Relaxed structures from a DFT study of As on O's site in TiO2 (I41/amd)

They can include metastable forms and reference structures, such as a clean host or a free molecule. Learned potentials proposed many of the starting structures, and made any amorphous part.

A periodic cell (AsO47Ti24, charge +7), relaxed in r2SCAN with forces of up to 0.34 eV/Å left:
72
Lattice="0 0 9.58 -7.5551 7.5551 0 -9.4438 -1.8888 4.79" pbc="T T T"
Ti -7.802 6.437 1.091
Ti -3.767 2.798 1.158
O -5.628 2.745 1.608
O -9.509 6.434 1.587
O -7.343 6.62 3.07
O -7.539 2.694 3.163
O -3.774 2.682 3.186
O -11.374 6.638 3.195
Ti -9.428 2.785 3.505
Ti -5.717 -1.029 3.602
Ti -5.669 2.679 3.593
Ti -9.645 6.409 3.578
O -1.511 0.841 3.755
O -13.071 4.672 3.928
O -9.357 4.654 3.931
O -5.686 0.843 4.022
O -5.657 4.603 3.995
O -9.438 0.823 4.073
O -9.466 6.61 5.472
O -5.881 -1.075 5.569
O -5.657 2.744 5.595
O -13.317 2.821 5.57
O -9.359 2.882 5.551
Ti -9.442 1.127 5.913
Ti -12.926 4.645 5.882
Ti -5.713 0.816 5.959
Ti -1.996 0.938 5.988
Ti -5.567 4.538 6.024
Ti -9.291 4.768 5.987
O -9.312 -1.017 6.162
O -3.811 0.843 6.33
O -11.212 4.705 6.332
O -11.299 1.029 6.385
O -7.56 1.021 6.43
O -7.471 4.818 6.395
O -13.275 4.696 7.786
As -9.351 -0.996 7.893
O -1.902 0.927 7.879
O -9.415 0.786 8.025
O -5.64 0.872 7.986
O -5.619 4.709 7.973
O -9.392 4.786 7.955
Ti -11.458 1.09 8.342
Ti -7.462 4.77 8.335
Ti -3.768 0.946 8.377
Ti -7.399 1.161 8.363
Ti -11.25 4.75 8.364
O -7.779 -0.984 8.637
Ti -14.907 4.484 8.589
O -11.302 2.849 8.719
O -3.758 2.798 8.776
O -7.575 2.915 8.766
O -11.365 6.587 8.755
O -7.586 6.713 8.845
O -11.367 0.872 10.262
O -7.501 0.922 10.294
O -3.682 0.905 10.334
O -11.38 4.682 10.312
O -14.92 4.707 10.371
O -7.335 4.72 10.396
Ti -11.423 6.598 10.697
Ti -7.498 -0.921 10.8
Ti -11.298 2.809 10.759
Ti -7.487 2.792 10.815
O -9.435 -0.965 11.102
O -9.406 2.837 11.146
O -5.666 -0.913 11.153
O -13.172 2.751 11.169
O -7.568 -1.004 12.7
O -11.283 2.724 12.731
Ti -9.461 -0.939 12.95
Ti -13.17 2.781 13.154

A periodic cell (AsO47Ti24, charge +4, atomic moments summing to 0.7 μB), relaxed in r2SCAN with forces of up to 0.21 eV/Å left:
72
Lattice="0 0 9.58 -7.5551 7.5551 0 -9.4438 -1.8888 4.79" pbc="T T T"
As -1.586 0.932 1.074
Ti -3.874 2.965 1.191
Ti -7.385 6.27 1.264
O -9.384 6.627 1.49
O -5.657 2.651 1.589
O -11.296 6.58 3.133
O -7.548 2.761 3.174
O -3.761 2.908 3.16
O -7.546 6.547 3.177
Ti -5.648 -0.944 3.592
Ti -5.661 2.824 3.605
Ti -9.437 2.9 3.558
Ti -9.436 6.62 3.616
O -1.902 0.966 3.942
O -5.614 0.938 3.995
O -13.161 4.713 3.981
O -9.446 4.723 3.974
O -5.666 4.708 3.989
O -9.402 0.846 4.179
O -9.459 6.653 5.541
O -5.614 -0.945 5.557
O -5.741 2.825 5.579
O -13.262 2.861 5.591
O -9.323 2.962 5.609
Ti -5.686 0.944 5.945
Ti -1.898 0.987 5.962
Ti -9.333 1.257 6.035
Ti -5.646 4.702 5.977
Ti -13.161 4.769 5.974
Ti -9.409 4.852 6.043
O -11.313 0.967 6.306
O -7.567 0.793 6.365
O -3.801 0.985 6.359
O -11.294 4.72 6.404
O -15.067 4.82 6.392
O -7.53 4.802 6.418
O -1.928 0.937 7.893
O -9.462 0.983 7.951
O -5.7 0.953 7.957
O -13.199 4.706 7.965
O -5.657 4.739 7.979
O -9.414 4.848 7.996
Ti -3.832 0.962 8.264
Ti -7.572 0.877 8.37
Ti -11.351 1.003 8.415
Ti -7.519 4.646 8.357
Ti -15.064 4.712 8.402
Ti -11.326 4.746 8.367
O -7.571 -0.975 8.783
O -7.589 2.812 8.75
O -3.848 2.805 8.823
O -11.284 2.868 8.795
O -11.411 6.652 8.818
O -7.492 6.714 9.003
O -7.629 0.886 10.339
O -3.359 0.947 10.444
O -11.317 0.955 10.352
O -7.39 4.571 10.391
O -15.045 4.707 10.373
O -11.335 4.709 10.393
Ti -7.544 -1.007 10.774
Ti -7.562 2.67 10.793
Ti -11.327 2.822 10.794
Ti -11.419 6.495 10.768
O -5.657 -0.831 11.149
O -9.446 -0.971 11.178
O -13.207 2.803 11.189
O -9.435 2.862 11.196
O -7.532 -0.974 12.751
O -11.309 2.74 12.783
Ti -9.445 -0.952 13.081
Ti -13.216 2.84 13.148

A periodic cell (AsO95Ti48, charge +4, atomic moments summing to 0.7 μB), relaxed in r2SCAN with forces of up to 0.10 eV/Å left:
144
Lattice="0 -7.5551 9.58 0 7.5551 9.58 -11.3326 -7.5551 0" pbc="T T T"
O -3.765 -2.862 0.8
Ti -7.504 -4.724 1.187
O -1.85 -0.961 1.511
O -5.65 -4.719 1.6
O -7.55 -4.693 3.185
O -3.769 -4.734 3.177
O -3.742 -0.984 3.158
O -0.005 -0.984 3.182
Ti -9.401 -8.488 3.636
Ti -9.407 -4.722 3.634
Ti -5.657 -4.707 3.597
Ti -5.661 -0.934 3.616
Ti -1.886 -0.983 3.686
O -9.456 -6.604 4
O -5.682 -6.606 3.991
O -1.877 -2.855 4.007
O -5.639 -2.826 3.994
O -1.909 0.946 4.004
O -9.452 -8.499 5.583
O -9.452 -4.71 5.584
O -5.68 -4.715 5.576
O -1.897 -4.734 5.582
O -1.9 -0.962 5.591
O -5.674 -0.94 5.571
O -1.901 2.853 5.592
Ti -5.741 -6.605 5.948
Ti -9.432 -10.399 5.981
Ti -9.458 -6.603 5.979
Ti -1.907 -2.884 6.005
Ti -9.43 -2.807 5.979
Ti -5.692 -2.834 5.981
Ti -1.92 0.948 5.985
O -7.582 -6.609 6.373
O -3.814 -6.607 6.376
O -7.565 -2.829 6.39
O -3.783 -2.83 6.402
O -0.01 -2.827 6.404
O -3.789 0.947 6.379
O -0.02 0.946 6.361
O -0.009 4.721 6.407
O -1.927 -6.615 7.932
O -9.457 -10.438 7.974
O -9.468 -6.61 7.958
O -5.707 -6.61 7.967
O -1.891 -2.945 7.994
O -9.457 -2.78 7.976
O -5.677 -2.836 7.972
O -5.666 0.944 7.968
O -1.905 0.945 7.954
O -1.889 4.834 7.996
Ti -3.842 -6.612 8.261
Ti -11.331 -2.88 8.331
Ti 0 -2.791 8.327
Ti -0.022 0.942 8.302
Ti -7.562 -10.392 8.391
Ti -7.588 -6.613 8.385
Ti -7.564 -2.834 8.392
Ti -3.8 -2.828 8.353
Ti -7.555 0.943 8.395
Ti -3.796 0.946 8.357
O -0.039 -0.956 8.747
O -0.036 2.843 8.748
O -7.593 -8.506 8.781
O -3.865 -8.46 8.831
O -3.863 -4.763 8.83
O -7.592 -4.718 8.78
O -3.763 -0.954 8.776
O -7.55 -0.944 8.794
O -3.766 2.844 8.778
O -11.295 -12.383 8.976
O -11.287 -0.835 8.98
O -7.553 -6.612 10.35
O -0.001 0.944 10.312
O -7.564 -10.385 10.379
O -11.219 -10.275 10.384
O -11.225 -2.948 10.388
O -7.56 -2.837 10.378
O -3.774 -2.805 10.377
O -7.508 0.945 10.37
O -3.77 0.944 10.353
O -3.363 -6.609 10.479
Ti -11.191 -11.97 10.842
Ti -3.875 -8.641 10.778
Ti -7.585 -8.494 10.761
Ti -11.326 -8.403 10.815
As -1.597 -6.619 10.77
Ti -11.324 -4.82 10.819
Ti -7.58 -4.729 10.761
Ti -3.87 -4.582 10.777
Ti -11.181 -1.253 10.842
Ti -7.499 -0.938 10.765
Ti -3.762 -0.905 10.774
Ti -3.765 2.792 10.78
O -1.855 -4.689 11.103
O -9.428 -12.377 11.181
O -9.436 -8.437 11.189
O -5.661 -8.421 11.159
O -9.434 -4.784 11.19
O -5.659 -4.804 11.16
O -5.648 -0.945 11.179
O -1.876 -0.946 11.175
O -9.422 -0.844 11.181
O -1.875 2.824 11.178
O -3.746 -4.678 12.74
O -11.323 -8.454 12.758
O -7.532 -8.515 12.759
O -11.322 -4.759 12.761
O -7.532 -4.693 12.759
O -0.005 -4.674 12.765
O -7.548 -0.962 12.767
O -3.767 -0.926 12.755
Ti -9.415 -8.486 13.181
Ti -9.414 -4.719 13.179
Ti -5.662 -4.722 13.194
Ti -5.652 -0.952 13.177
Ti -1.89 -0.93 13.163
Ti -1.891 2.82 13.163
Ti -1.891 -4.679 13.261
O -9.446 -10.375 13.573
O -9.397 -6.603 13.585
O -5.624 -6.606 13.573
O -9.448 -2.832 13.571
O -5.637 -2.832 13.574
O -1.878 -2.81 13.588
O -1.894 0.944 13.572
O -9.457 -8.489 15.161
O -9.455 -4.718 15.162
O -5.674 -4.717 15.152
O -5.674 -0.943 15.155
O -1.898 -0.933 15.161
Ti -9.395 -6.602 15.56
Ti -5.671 -6.604 15.562
Ti -5.69 -2.821 15.562
Ti -1.904 -2.783 15.59
Ti -1.911 0.942 15.555
O -7.551 -6.608 15.968
O -7.564 -2.827 15.97
O -3.782 -2.833 15.986
O -0.005 0.947 15.969
O -9.441 -6.605 17.553
O -5.676 -2.828 17.554
Ti -3.799 -2.838 17.935
Ti -0.005 0.945 17.85
O -7.548 -4.722 18.373

A periodic cell (AsO95Ti48, charge +7), relaxed in r2SCAN:
144
Lattice="0 -7.5551 9.58 0 7.5551 9.58 -11.3326 -7.5551 0" pbc="T T T"
O -3.84 -2.833 0.771
Ti -7.532 -4.733 1.157
O -11.192 -6.674 1.348
O -5.669 -4.773 1.585
O -1.982 -1.075 1.608
O -11.105 -8.474 3.052
As -11.242 -6.647 3.089
O -7.512 -4.776 3.203
O -3.752 -4.726 3.158
O -3.848 -0.916 3.222
Ti -5.589 -4.728 3.591
Ti -9.257 -4.527 3.582
Ti -2.128 -1.131 3.631
O -9.668 -6.634 3.841
O -1.515 0.843 3.753
Ti -9.244 -8.685 3.851
O -5.67 -6.632 3.975
O -1.828 -2.877 3.97
O -5.675 -2.848 3.989
O -9.372 -4.736 5.531
O -1.957 -0.926 5.512
O -1.927 2.76 5.493
O -9.28 -8.477 5.637
O -5.607 -4.737 5.565
O -1.884 -4.725 5.571
O -5.694 -0.956 5.582
Ti -5.667 -6.612 5.958
Ti -5.637 -2.853 5.973
Ti -1.888 -2.883 6.017
Ti -9.402 -2.808 6.016
Ti -9.402 -10.519 6.083
Ti -9.389 -6.531 6.12
Ti -1.904 0.936 6.082
O -11.314 -10.306 6.384
O -11.306 -6.644 6.357
O -7.524 -6.584 6.386
O -3.781 -6.65 6.384
O -11.318 -2.926 6.38
O -7.541 -2.873 6.389
O -3.758 -2.816 6.381
O -3.774 0.92 6.364
O -1.874 0.97 7.943
O -9.44 -10.477 7.998
O -5.649 -6.601 7.971
O -1.893 -6.58 7.958
O -9.423 -6.515 7.978
O -1.864 -2.889 7.964
O -5.647 -2.842 7.974
O -9.436 -2.721 7.96
O -5.653 0.973 7.975
O -1.871 4.781 7.964
Ti -11.33 -10.293 8.319
Ti -11.325 -6.58 8.337
Ti -11.308 -2.879 8.295
Ti -7.506 -10.375 8.394
Ti -7.472 -6.584 8.413
Ti -3.771 -6.597 8.388
Ti -7.525 -2.828 8.364
Ti -3.785 -2.828 8.375
Ti -7.549 0.955 8.376
Ti -3.826 0.955 8.387
O -11.301 -8.466 8.739
O -7.415 -0.931 8.747
O -7.588 -8.486 8.763
O -3.8 -8.491 8.785
O -7.533 -4.685 8.794
O -3.783 -4.722 8.789
O -3.721 -0.943 8.759
O -3.736 2.843 8.76
O -0.008 2.87 8.757
O -0.078 6.717 8.83
O -11.319 -12.353 8.866
O 0 -2.746 10.346
O -3.739 0.951 10.341
O -0.011 0.978 10.311
O -7.536 -10.383 10.359
O -7.524 -6.586 10.358
O -3.74 -6.609 10.378
O -11.156 -2.825 10.381
O -7.705 -2.766 10.377
O -3.722 -2.827 10.355
O -7.73 0.906 10.381
Ti -0.296 6.446 10.635
Ti -11.319 -12.065 10.689
Ti -7.583 -8.495 10.732
Ti -3.926 -8.497 10.702
Ti -3.794 -4.719 10.734
Ti -7.274 -0.934 10.675
Ti -3.65 -0.945 10.72
Ti -3.778 2.843 10.743
Ti -11.302 -8.408 10.77
Ti -11.323 -4.739 10.784
Ti -7.554 -4.69 10.76
O -5.567 -0.931 11.135
O -9.444 -12.143 11.217
O -5.709 -8.476 11.184
O -9.45 -8.447 11.164
O -9.441 -4.779 11.182
O -5.662 -4.653 11.168
O -1.845 -4.666 11.199
O -1.844 -0.911 11.18
O -1.868 2.892 11.157
O -7.631 -0.931 12.604
O -11.326 -8.451 12.747
O -7.593 -8.533 12.746
O -11.325 -4.773 12.745
O -11.3 -12.42 12.82
O -3.792 -4.811 12.773
O -7.568 -4.701 12.755
O -3.751 -0.965 12.755
Ti -9.445 -4.786 13.141
Ti -1.875 2.783 13.132
Ti -9.458 -8.45 13.15
Ti -5.78 -8.508 13.217
Ti -5.723 -4.726 13.171
Ti -2.034 -4.573 13.151
Ti -5.573 -0.952 13.192
Ti -1.86 -0.909 13.176
O -1.845 -2.818 13.547
O -9.484 -10.342 13.563
O -9.407 -6.615 13.588
O -5.729 -6.615 13.573
O -9.475 -2.893 13.596
O -5.687 -2.832 13.551
O -1.909 0.939 13.579
O -5.647 -4.724 15.143
O -5.668 -0.957 15.128
O -9.44 -8.509 15.159
O -9.448 -4.752 15.178
O -1.856 -0.966 15.153
Ti -5.643 -6.612 15.539
Ti -9.36 -6.647 15.573
Ti -5.654 -2.857 15.551
Ti -1.9 -2.833 15.589
Ti -1.961 0.942 15.558
O -11.328 -6.6 15.931
O -7.535 -6.603 15.974
O -7.539 -2.869 15.975
O -3.761 -2.858 15.952
O -9.435 -6.65 17.546
O -5.653 -2.817 17.543
Ti -0.001 0.972 17.747
Ti -3.78 -2.846 17.953
O -7.513 -4.733 18.383

A periodic cell (AsO47Ti24, charge +7), relaxed in r2SCAN with forces of up to 0.20 eV/Å left:
72
Lattice="0 0 9.58 -7.5551 7.5551 0 -9.4438 -1.8888 4.79" pbc="T T T"
Ti -3.993 3.09 1.133
Ti -7.35 6.327 1.318
O -9.384 6.892 1.523
O -5.732 3.016 1.573
As -2.301 0.936 1.894
O -3.672 2.898 3.033
O -11.274 6.528 3.114
O -7.522 2.773 3.176
O -7.544 6.479 3.197
Ti -5.649 -0.944 3.591
O -1.962 0.954 3.559
Ti -9.404 2.801 3.569
Ti -5.64 2.815 3.604
Ti -9.397 6.394 3.677
O -5.506 0.946 3.958
O -9.438 4.643 4.004
O -13.193 4.731 3.987
O -5.526 4.678 4.02
O -9.368 0.954 4.155
O -16.887 5.63 4.76
O -5.688 -0.938 5.537
O -9.403 6.7 5.503
O -5.704 2.804 5.569
O -12.989 2.904 5.572
O -9.479 2.935 5.678
Ti -5.661 0.95 5.936
Ti -5.642 4.699 5.987
Ti -13.135 4.802 5.999
O -11.191 0.539 6.103
Ti -1.902 0.966 6.133
Ti -9.292 1.225 6.065
Ti -9.384 4.829 6.084
O -7.552 0.807 6.359
O -3.795 0.931 6.408
O -14.998 4.534 6.434
O -7.525 4.66 6.366
O -11.267 4.847 6.422
O -5.694 0.889 7.954
O -9.486 1.001 7.954
O -1.888 1.017 7.958
O -13.156 4.819 8.004
O -5.672 4.805 8.017
O -9.356 4.944 7.987
Ti -3.86 0.976 8.302
Ti -7.504 4.455 8.314
Ti -11.278 4.84 8.346
Ti -7.546 0.787 8.375
Ti -15.006 4.634 8.417
Ti -11.318 1.185 8.484
O -7.567 2.73 8.716
O -7.634 -1.018 8.753
O -3.891 2.801 8.829
O -11.288 2.944 8.761
O -11.332 6.691 8.889
O -7.679 4.676 10.239
O -11.371 0.901 10.293
O -7.473 0.899 10.332
O -15.143 4.674 10.376
O -11.155 4.65 10.403
Ti -7.582 -1.022 10.726
O -3.807 0.947 10.68
Ti -7.597 2.714 10.768
Ti -11.524 6.37 10.784
Ti -11.336 2.818 10.859
O -5.705 -1.105 11.13
O -9.451 -0.926 11.112
O -9.431 2.701 11.215
O -13.199 2.826 11.199
O -7.504 -0.84 12.684
O -11.305 2.758 12.772
Ti -9.35 -0.732 13.03
Ti -13.21 2.9 13.148

A periodic cell (AsO47Ti24, charge +7), relaxed in HSE06 with forces of up to 0.16 eV/Å left:
72
Lattice="0 0 9.58 -7.5551 7.5551 0 -9.4438 -1.8888 4.79" pbc="T T T"
Ti -7.835 6.427 1.082
Ti -3.764 2.804 1.157
O -5.63 2.764 1.617
O -9.522 6.443 1.599
O -7.316 6.62 3.032
O -7.536 2.704 3.146
O -3.772 2.695 3.176
O -11.377 6.621 3.195
Ti -9.433 2.784 3.501
Ti -5.715 -1.03 3.618
Ti -5.668 2.681 3.587
Ti -9.662 6.398 3.589
O -1.498 0.821 3.758
O -13.084 4.673 3.948
O -9.37 4.65 3.935
O -5.682 0.852 4.033
O -5.643 4.601 4.01
O -9.435 0.812 4.085
O -9.362 2.88 5.54
O -9.476 6.608 5.468
O -5.838 -1.061 5.563
O -13.294 2.827 5.555
O -5.651 2.752 5.584
Ti -9.443 1.136 5.91
Ti -12.901 4.649 5.887
Ti -5.708 0.827 5.96
Ti -1.999 0.942 6.007
Ti -5.56 4.533 6.021
Ti -9.287 4.769 5.986
O -9.327 -1.02 6.16
O -3.808 0.857 6.35
O -11.206 4.7 6.347
O -11.302 1.036 6.393
O -7.551 1.024 6.434
O -7.476 4.798 6.404
O -13.285 4.694 7.775
As -9.35 -0.997 7.88
O -1.906 0.934 7.873
O -9.394 4.779 7.943
O -9.416 0.788 8.005
O -5.641 0.886 7.981
O -5.622 4.71 7.962
Ti -11.461 1.1 8.337
Ti -7.459 4.761 8.33
Ti -3.773 0.954 8.382
Ti -7.396 1.163 8.354
Ti -11.241 4.753 8.372
O -7.794 -0.984 8.642
Ti -14.903 4.476 8.597
O -11.306 2.846 8.731
O -3.756 2.803 8.792
O -7.557 2.909 8.768
O -11.364 6.584 8.77
O -7.589 6.715 8.851
O -11.376 0.861 10.248
O -7.487 0.915 10.285
O -3.703 0.908 10.324
O -11.37 4.676 10.3
O -14.921 4.716 10.356
O -7.387 4.712 10.379
Ti -11.431 6.598 10.693
Ti -7.494 -0.92 10.81
Ti -11.303 2.805 10.76
Ti -7.487 2.778 10.814
O -9.433 -0.96 11.126
O -5.663 -0.923 11.167
O -13.173 2.75 11.183
O -9.411 2.812 11.16
O -7.555 -1 12.69
O -11.282 2.729 12.717
Ti -9.455 -0.943 12.941
Ti -13.171 2.788 13.156

A periodic cell (AsO47Ti24, charge +4, net moment 1 μB), relaxed in HSE06 with forces of up to 0.16 eV/Å left:
72
Lattice="0 0 9.58 -7.5551 7.5551 0 -9.4438 -1.8888 4.79" pbc="T T T"
As -1.599 0.934 1.101
Ti -3.877 2.989 1.191
Ti -7.38 6.254 1.261
O -9.389 6.625 1.495
O -5.654 2.686 1.598
O -3.753 2.905 3.15
O -11.293 6.573 3.12
O -7.544 2.773 3.161
O -7.549 6.539 3.162
Ti -9.436 2.913 3.547
Ti -5.649 -0.945 3.591
Ti -5.655 2.825 3.606
Ti -9.435 6.617 3.617
O -5.615 0.938 4.004
O -1.897 0.961 3.963
O -13.169 4.712 3.992
O -9.443 4.724 3.983
O -5.656 4.707 4.005
O -9.395 0.836 4.193
O -5.631 -0.944 5.542
O -9.451 6.65 5.53
O -5.723 2.826 5.565
O -13.263 2.867 5.578
O -9.335 2.965 5.596
Ti -5.683 0.946 5.943
Ti -1.897 0.987 5.964
Ti -9.329 1.28 6.031
Ti -5.647 4.703 5.977
Ti -13.168 4.776 5.974
Ti -9.413 4.854 6.043
O -11.315 0.977 6.305
O -7.564 0.836 6.374
O -3.802 0.977 6.379
O -11.301 4.735 6.413
O -15.073 4.791 6.404
O -7.533 4.786 6.429
O -5.692 0.945 7.945
O -1.921 0.94 7.882
O -9.456 0.989 7.938
O -13.2 4.712 7.954
O -5.658 4.729 7.967
O -9.415 4.824 7.98
Ti -3.828 0.96 8.264
Ti -7.565 0.876 8.369
Ti -11.346 1.001 8.413
Ti -7.519 4.627 8.352
Ti -15.065 4.711 8.402
Ti -11.331 4.74 8.361
O -7.569 -0.974 8.792
O -7.577 2.81 8.761
O -3.844 2.8 8.835
O -11.292 2.863 8.805
O -11.402 6.65 8.828
O -7.492 6.725 9.018
O -7.61 0.892 10.33
O -11.324 0.954 10.335
O -7.412 4.573 10.384
O -15.058 4.711 10.362
O -11.341 4.704 10.38
O -3.36 0.95 10.453
Ti -7.543 -1.007 10.776
Ti -7.561 2.667 10.795
Ti -11.331 2.815 10.793
Ti -11.429 6.475 10.765
O -9.445 -0.963 11.197
O -5.657 -0.859 11.158
O -13.208 2.809 11.202
O -9.437 2.849 11.205
O -7.532 -0.973 12.736
O -11.308 2.758 12.769
Ti -9.445 -0.953 13.08
Ti -13.219 2.841 13.147

A periodic cell (AsO47Ti24, charge +7), relaxed in DD-RSH-CAM with forces of up to 0.10 eV/Å left:
72
Lattice="0 0 9.58 -7.5551 7.5551 0 -9.4438 -1.8888 4.79" pbc="T T T"
Ti -7.857 6.423 1.085
Ti -3.77 2.806 1.156
O -5.636 2.782 1.624
O -9.531 6.462 1.621
O -7.29 6.623 3.002
O -7.537 2.721 3.136
O -3.771 2.71 3.164
O -11.386 6.613 3.189
Ti -9.431 2.791 3.503
Ti -5.715 -1.02 3.617
Ti -5.668 2.69 3.583
Ti -9.681 6.397 3.595
O -1.475 0.802 3.761
O -9.38 4.656 3.948
O -5.687 0.863 4.037
O -5.634 4.609 4.03
O -13.107 4.676 3.96
O -9.439 0.807 4.096
O -5.792 -1.049 5.55
O -13.258 2.827 5.546
O -9.366 2.874 5.528
O -9.481 6.607 5.464
O -5.648 2.756 5.573
Ti -9.44 1.132 5.914
Ti -12.889 4.655 5.879
Ti -5.697 0.844 5.957
Ti -1.994 0.941 6.014
Ti -5.565 4.536 6.027
Ti -9.292 4.758 5.987
O -9.349 -1.02 6.163
O -3.803 0.866 6.366
O -11.299 1.029 6.405
O -7.552 1.013 6.441
O -11.202 4.698 6.367
O -7.482 4.782 6.415
O -13.289 4.691 7.754
As -9.348 -1.004 7.87
O -1.9 0.936 7.869
O -9.385 4.773 7.938
O -9.415 0.771 7.993
O -5.636 0.892 7.969
O -5.622 4.71 7.957
Ti -11.464 1.104 8.334
Ti -7.387 1.154 8.349
Ti -7.457 4.744 8.334
Ti -3.774 0.953 8.383
Ti -11.222 4.751 8.381
O -7.813 -0.987 8.644
Ti -14.899 4.477 8.58
O -11.308 2.843 8.745
O -3.753 2.802 8.802
O -7.544 2.895 8.774
O -11.358 6.581 8.782
O -7.589 6.718 8.867
O -11.377 0.853 10.232
O -7.482 0.911 10.272
O -3.718 0.91 10.316
O -14.931 4.721 10.335
O -11.357 4.676 10.296
O -7.434 4.71 10.362
Ti -11.437 6.6 10.693
Ti -7.493 -0.919 10.812
Ti -11.307 2.807 10.765
Ti -7.493 2.775 10.812
O -9.432 -0.961 11.139
O -5.666 -0.934 11.174
O -13.176 2.75 11.192
O -9.414 2.789 11.171
O -7.558 -0.99 12.68
O -11.282 2.746 12.711
Ti -9.452 -0.946 12.948
Ti -13.172 2.788 13.158

A periodic cell (AsO47Ti24, charge +4, net moment 1 μB), relaxed in DD-RSH-CAM with forces of up to 0.12 eV/Å left:
72
Lattice="0 0 9.58 -7.5551 7.5551 0 -9.4438 -1.8888 4.79" pbc="T T T"
As -1.642 0.935 1.21
Ti -3.866 3.003 1.185
Ti -7.398 6.245 1.236
O -9.403 6.598 1.508
O -5.656 2.745 1.607
O -3.75 2.886 3.139
O -11.292 6.59 3.12
O -7.555 6.565 3.134
O -7.542 2.776 3.153
Ti -9.434 2.94 3.536
Ti -5.653 -0.941 3.589
Ti -5.644 2.823 3.605
Ti -9.434 6.627 3.616
O -5.618 0.94 4.012
O -1.905 0.963 4.02
O -13.176 4.719 4.002
O -9.429 4.738 3.975
O -5.656 4.71 4.014
O -9.382 0.814 4.214
O -5.671 -0.94 5.535
O -9.425 6.641 5.531
O -5.679 2.827 5.553
O -13.229 2.871 5.562
O -9.396 2.97 5.568
Ti -5.672 0.953 5.948
Ti -1.889 0.983 5.971
Ti -9.34 1.292 6.023
Ti -5.645 4.711 5.971
Ti -13.177 4.783 5.972
Ti -9.418 4.85 6.042
O -11.321 1.001 6.321
O -7.558 0.914 6.386
O -3.79 0.958 6.401
O -15.077 4.72 6.407
O -7.534 4.736 6.426
O -11.309 4.767 6.422
O -5.678 0.917 7.937
O -1.903 0.947 7.901
O -9.458 0.964 7.923
O -13.203 4.728 7.947
O -5.66 4.727 7.959
O -9.413 4.802 7.96
Ti -3.816 0.954 8.275
Ti -7.52 4.577 8.334
Ti -7.556 0.861 8.359
Ti -11.344 1.002 8.418
Ti -15.077 4.707 8.394
Ti -11.338 4.736 8.356
O -7.573 -0.977 8.79
O -7.563 2.79 8.757
O -3.846 2.799 8.843
O -11.303 2.858 8.808
O -11.385 6.646 8.847
O -7.479 6.763 9.029
O -7.565 0.892 10.319
O -11.335 0.96 10.335
O -7.484 4.57 10.348
O -15.085 4.711 10.347
O -11.325 4.694 10.366
O -3.372 0.952 10.452
Ti -7.536 -1.002 10.773
Ti -7.552 2.667 10.8
Ti -11.333 2.808 10.794
Ti -11.419 6.454 10.766
O -9.44 -0.944 11.2
O -5.651 -0.909 11.166
O -13.208 2.829 11.212
O -9.433 2.821 11.214
O -7.528 -0.958 12.712
O -11.307 2.778 12.756
Ti -9.442 -0.945 13.069
Ti -13.22 2.851 13.144

A periodic cell (AsO47Ti24, charge +3), relaxed in r2SCAN with forces of up to 0.16 eV/Å left:
72
Lattice="0 0 9.58 -7.5551 7.5551 0 -9.4438 -1.8888 4.79" pbc="T T T"
As -1.336 0.953 0.822
Ti -3.928 2.856 1.188
Ti -7.359 6.371 1.294
O -5.713 2.884 1.603
O -9.419 6.946 1.564
O -3.76 2.895 3.138
O -11.303 6.546 3.134
O -7.563 2.764 3.207
O -7.541 6.532 3.194
Ti -5.675 -0.975 3.605
Ti -9.458 2.829 3.604
Ti -5.676 2.84 3.619
Ti -9.443 6.603 3.636
O -1.864 0.959 3.917
O -5.612 0.933 3.969
O -13.185 4.702 4.006
O -9.417 4.7 3.978
O -5.642 4.714 4.014
O -9.443 0.857 4.159
O -9.453 6.634 5.534
O -5.657 -0.962 5.556
O -13.128 2.817 5.597
O -5.72 2.829 5.579
O -9.483 2.911 5.617
Ti -5.626 0.922 5.928
Ti -1.938 0.987 5.906
Ti -13.123 4.713 5.983
Ti -5.65 4.7 6.003
Ti -9.404 4.802 6.015
Ti -9.277 1.181 6.1
O -3.808 0.971 6.315
O -11.316 0.632 6.35
O -7.526 0.847 6.39
O -15.037 4.73 6.397
O -11.29 4.772 6.408
O -7.538 4.767 6.425
O -1.946 0.891 7.764
O -5.663 0.939 7.946
O -9.441 1.043 7.998
O -13.188 4.731 7.989
O -5.658 4.739 8.001
O -9.41 4.787 7.98
Ti -3.797 0.952 8.34
Ti -7.509 0.925 8.412
Ti -11.348 0.986 8.444
Ti -15.05 4.711 8.427
Ti -7.536 4.709 8.397
Ti -11.3 4.756 8.394
O -7.58 -0.954 8.777
O -7.532 2.844 8.794
O -3.759 2.821 8.782
O -11.31 2.871 8.789
O -11.31 6.633 8.794
O -7.519 6.7 8.954
O -11.371 0.97 10.34
O -7.531 0.919 10.361
O -3.909 0.954 10.363
O -15.107 4.71 10.375
O -11.24 4.747 10.393
O -7.655 4.653 10.413
Ti -7.579 -0.985 10.765
Ti -7.61 2.741 10.804
Ti -11.343 2.883 10.784
Ti -11.467 6.619 10.768
O -9.449 -0.912 11.126
O -5.695 -0.968 11.167
O -9.458 2.764 11.216
O -13.212 2.853 11.189
O -7.552 -0.964 12.747
O -11.321 2.791 12.771
Ti -9.467 -0.941 13.033
Ti -13.205 2.82 13.176
